DFT results

When ZnIrBa₂O₆ (No. 225) is calculated with DFT (PBEsol) (remark: not the ground state), the ΔHf is -1.9 eV per atom.
We ran DFT (r2SCAN) on AuNi₃C (No. 166) and found that its N(E) within ~0.4 eV of EF is 0.856 states/eV per atom, its spin polarization ratio near the Fermi energy is -15.91 % and its largest atomic spin magnetic moment is 0.286 Bohr magnetons.
When BiSb3S2Te4 (Pm) is calculated with HSEsol, the theoretical band gap Eg is 0.5 eV.
When the (101) face of Zn₅TiHf₄ (No. 123) (9.5 Å thick film) is calculated with PBEsol+DMFT, the theoretical band gap Eg is 0.0 eV.
We ran hybrid DFT (HSE06) on substitutional vanadium on the Cr site in scheelite-type CrSrO₄ (1 of 4 replaced) and found that its theoretical maximum gap around the Fermi energy is 2.937 eV, its theoretical energy gap between occupied and unoccupied states is 0.828 eV, its net spin magnetization integrated over the cell is 1 Bohr magnetons and its largest atomic spin magnetic moment is 0.255 Bohr magnetons. Experiment gives undoped CrSrO4 (monazite-type, P21/c) a band gap of 2.45 eV (optical absorption).
We ran SOGGA on the (110) surface of Rh2PdZn3 (P4/mmm) (8.4 Å film) and found that its electron work function is 4.8 eV.
We ran DFT (PBEsol) on a neutral Na interstitial in NaNpCO5 (Pmn21) (32-atom cell, from the pure elements) and found that its E_f is -1.2 eV.
We ran HSE12s on Hf₃N (No. 167) and found that its theoretical band gap Eg is 0.0 eV.
We ran DFT (r2SCAN) on substitutional O on the C site in AlTi₂C MAX phase (1 of 8 replaced) and found that its N(E) within ~0.4 eV of EF is 0.391 states/eV per atom.
When substitutional Hg on the In site in ZrAuInTe₃ (No. 2) (1 of 6 replaced) is calculated with DFT (r2SCAN), the substitutional energy is 0.4 eV.
When the (010) face of YbBr₂ (No. 58) (13.5 Å thick film) is calculated with hybrid DFT (HSE06) (remark: 4f levels left out), the electron affinity χ is 2.6 eV.
We ran r2SCAN+D3(BJ) on Bi5SbS4Te5 (P3m1) and found that its lattice parameter a is 4.211 Å and its lattice parameter c is 29.69 Å.
When substitutional Fe on the Ga site in B2 GaCo (1 of 16 replaced) is calculated with PBEsol+DMFT, the largest paramagnetic-state d-shell local moment at long times is 2.520 Bohr magnetons and the maximum equal-time d-shell moment is 2.720 Bohr magnetons.
When the (010) surface of NiCu5Al4 (Cm) (8.1 Å film) is calculated with WC, the N(E) within ~0.2 eV of EF is 0.397 states/eV per atom.
We ran DFT (r2SCAN) on substitutional P on the Se site (site 1 of 8) in a sheet of TiTa₂HfSe₈ (1 of 32 replaced) (remark: doubtful: the cells may differ in a second way, such as a distortion that only some of them made, so their differences needn't come from the stated change) and found that its electron work function is 5.2 eV.
When KRuO3 (R-3m) is calculated with PET-OMat-S (machine-learned potential), the G_VRH is 27.47 GPa, the E_Hill is 71.72 GPa, the elastic tensor component C11 is 170.9 GPa, the elastic tensor component C12 is 91.48 GPa, the elastic tensor component C13 is 19.31 GPa and the elastic tensor component C33 is 60.12 GPa.
We ran DFT (PBEsol) on the (11-20) surface of AcTlSe2 (R-3m) (6.8 Å film) and found that its theoretical band gap Eg is 0.8 eV.
We ran optB88-vdW on a neutral native Au interstitial in Sn₃Cu₂Au (No. 164) (36-atom supercell) and found that its N(E) within ~0.4 eV of EF is 0.317 states/eV per atom.
When substitutional Zn on the Mg site (site 1 of 2) in AgPt₁₂Mg₃ (No. 123) (1 of 6 replaced) is calculated with r2SCAN+SOC, the N(E) within ~0.4 eV of EF is 0.750 states/eV per atom.
We ran DFT (r2SCAN) on a neutral La vacancy in LaNiGe (P63/mmc) (24-atom cell, from the pure elements) and found that its E_f is 4.6 eV.
When a neutral Ba monovacancy in Mg₄BaGeSi₂ (No. 123) (relative to the pure elements, supercell of 32 atoms) is calculated with r2SCAN+D3(BJ)-ATM, the E_f is 3.4 eV.
When a neutral Pt monovacancy (site 4 of 4) in Al₂PdPt₈ (No. 2) (relative to the pure elements, supercell of 33 atoms) is calculated with hybrid DFT (HSE06) (remark: doubtful: it includes the strain energy of another functional's geometry), the E_f is 1.5 eV.
When Sn₄Pd₅Ag₆Cu (No. 42) is calculated with hybrid DFT (HSE06) (remark: doubtful: it includes the strain energy of another functional's geometry), the mixing energy relative to Cu₃Ag₃Sn₂ and Ag₃Pd₃Sn₂ in the Pmm2 structure is -17.30 meV atom⁻¹.
We ran DFT (PBEsol) on Au substituting for Si in BaSi2 (P6/mmm) (1 in 24) and found that its substitutional energy is -1.3 eV.